Task: estimate the PET-OMat-S (machine-learned potential) result for NiZn2Cu5 (Pmmm).
Answer: E_f -0.06 eV per atom

Task: estimate the rMS-RPBEl result for HfTiTa₂Si₄ (Pmmm) (on the lattice of HfTiV2Si4).
Answer: electronic density of states near the Fermi level (within about 0.2 eV) 0.454 states/eV per atom

Task: estimate the PET-OMat-S (machine-learned potential) result for Mg3ZnSeS2Te (C2).
Answer: S-wave velocity of the polycrystalline material 2.369 km/s and Debye temperature derived from elastic moduli 268.0 K

Task: estimate the r2SCAN result for Ni₇Mg (Fm3̄m).
Answer: electronic density of states near the Fermi level (within about 0.2 eV) 0.969 states/eV per atom, spin polarization near the Fermi level -66.66 % and highest spin moment of any atom 0.754 Bohr magnetons

Q: What does r2SCAN give for Rh₂NiAl₄ (R3̄m)?
A: The electronic density of states near the Fermi level (within about 0.2 eV) is 0.278 states/eV per atom, the isotropic shear modulus μ (Hill approximation) is 81.92 GPa, the polycrystalline Young's modulus (Hill) is 211.1 GPa, the c11 is 288.9 GPa, the c12 is 115.0 GPa and the c13 is 107.4 GPa.

Q: What does HISS give for CoCu₆ (R3̄)?
A: The magnetic moment is 0.27 Bohr magnetons per atom.

Task: estimate the r2SCAN result for Hg₇S₂Te₅ (R3m).
Answer: E_f -0.16 eV per atom

Task: estimate the AM05 result for W₂MoAl₇Co (Cm) (remark: doubtful: it includes the strain energy of another functional's geometry).
Answer: E_f -0.15 eV per atom

Q: What does LDA give for V2CAs2 (R-3m) (+1.5% biaxial strain in the (0001) plane)?
A: The electronic density of states near the Fermi level (within about 0.2 eV) is 0.647 states/eV per atom.

Q: What does r2SCAN give for Ba₂CuO₃ (Immm)?
A: The cell volume per atom is 17.0 Å^3/atom.

Q: What does LDA give for As₂TeO₆ (Cmce) (remark: doubtful: it includes the strain energy of another functional's geometry)?
A: The E_f is -1.28 eV per atom.

Task: estimate the MACE-MPA-0 (machine-learned potential) result for Li₂NiBr₅ (Cm).
Answer: isotropic shear modulus μ (Hill approximation) 6.21 GPa, polycrystalline Young's modulus (Hill) 15.61 GPa, ω_max(Γ) of the simulation cell 312.7 cm-1, VRH Poisson's ratio 0.258, longitudinal acoustic velocity (polycrystalline average) 2.292 km/s and S-wave velocity of the polycrystalline material 1.310 km/s

Task: estimate the BEEF-vdW result for 4Hc-tantalum diselenide (+6.75% shear strain between [11-20] and [0001]).
Answer: electronic density of states near the Fermi level (within about 0.4 eV) 0.661 states/eV per atom, strain-induced change in total energy 0.896 meV/atom and shear stress component -0.021 GPa

Q: What does HSEsol give for Ru₂CoSi (F4̄3m)?
A: The cell volume per atom is 12.7 Å^3/atom.

Task: estimate the rev-vdW-DF2 result for Hf₂NbSe₃Te₃ (P3m1) (+2% biaxial strain in the (0001) plane, other dimensions held) (remark: doubtful).
Answer: strain-induced change in total energy 7.650 meV/atom

As measured, Ga2S3 (monoclinic, Cc) has a band gap of 3.05 eV (single crystal, 300 K, thermoreflectance).
Q: What does evGW@r²SCAN give for hexagonal gallium(III) sulfide?
A: The calculated direct gap Eg,dir is 3.772 eV.

Task: estimate the SG4 result for Ga₂Sn₄BiAs (C2).
Answer: electronic density of states near the Fermi level (within about 0.4 eV) 0.152 states/eV per atom

Task: estimate the PBEsol result for CoFe6Ni7 (P4/mmm).
Answer: electronic density of states near the Fermi level (within about 0.4 eV) 0.890 states/eV per atom, spin polarization near the Fermi level -33.68 % and highest spin moment of any atom 2.517 Bohr magnetons

In the lab, unstrained ZnS (phase not stated) shows a refractive index of 2.3 (visible spectrum).
Q: What does G0W0+BSE give for 4H-zinc sulphide (-0.5% biaxial strain in the (11-20) plane)?
A: The reflectance at 589 nm is 19.12 % and the RI at 589 nm is 2.554.

Q: What does r2SCAN give for Zr₄CuZnGa₂ (R3̄m)?
A: The electronic density of states near the Fermi level (within about 0.2 eV) is 0.676 states/eV per atom.

Task: estimate the PBEsol result for VNi₂Si₃ (Fmmm).
Answer: calculated bandgap energy 0.00 eV

Task: estimate the PBEsol result for Li3NbS3Se (R3m).
Answer: calculated density 2.162 g/cm3, average nearest-neighbor distance 2.363 Å, cell length a 8.666 Å, c-axis length 10.24 Å and mean distance d_avg of the 4 nearest atoms from the Li site 2.534 Å

Q: What does LDA give for FeAgCu₂ (I4̄m2)?
A: The magnetic moment is 0.69 Bohr magnetons per atom.

Q: What does r2SCAN give for La2PtAs2 (P63/mmc) (+3% biaxial strain in the (0001) plane)?
A: The cell volume per atom is 26.3 Å^3/atom.

Q: What does PBEsol give for potassium hexachlorocadmate (K₄CdCl₆) (R3̄c) (+1.5% biaxial strain in the (0001) plane)?
A: The strain-induced change in total energy is 1.032 meV/atom and the mean biaxial stress (tension positive) is 0.492 GPa.

Task: estimate the OFR2 result for VCrGaC (P3̄m1) (remark: doubtful: it includes the strain energy of another functional's geometry).
Answer: E − E(P63mc ordering) -3.563 meV/atom

Q: What does SG4 give for PdZn2 (C2/m)?
A: The electronic density of states near the Fermi level (within about 0.2 eV) is 0.339 states/eV per atom.

Measurements on Ca3V2O8 (R3c) find an optical gap of 3.5 eV (fundamental absorption boundary, optical absorption).
Q: What does TASK give for Ca3V2O8 (C2/m)?
A: The calculated direct gap Eg,dir is 4.465 eV.

Q: What does PBEsol give for Sc₂YAlN₄ (P4mm) (remark: doubtful: it relaxed to a cell whose proportions differ from the given one's by over 8%)?
A: The cell volume per atom is 11.6 Å^3/atom.

Task: estimate the M05 result for magnesium gallate (MgGa₂O₄) (Pnma) (+3.38% shear strain between [100] and [010]).
Answer: calculated direct gap Eg,dir 5.827 eV

Q: What does r²SCAN+D3(BJ) give for tetradymite-type Bi₂Se₂Te?
A: The isotropic shear modulus μ (Hill approximation) is 20.15 GPa, the polycrystalline Young's modulus (Hill) is 50.24 GPa, the E − E(Pm) is 10.96 meV/atom and the VRH Poisson's ratio is 0.247.

Task: estimate the MACE-MPA-0 (machine-learned potential) result for MgCd₂SSe₂ (Imm2) (remark: without LO-TO splitting).
Answer: highest-frequency Γ mode without LO–TO splitting 294 cm-1